How well do first-principles methods describe RbZnSb (P63/mmc)?

Lattice constant c. Calculations give 11.28 Å with DFT (r2SCAN) and 11.34 Å with hybrid DFT (HSE06). Experiment gives 11.1 Å (single crystal, 100 K, single-crystal X-ray diffraction).

Lattice constant a. Calculations give 4.572 Å with hybrid DFT (HSE06) and 4.548 Å with DFT (r2SCAN). Measurements give 4.547 Å (single crystal, 100 K, single-crystal X-ray diffraction).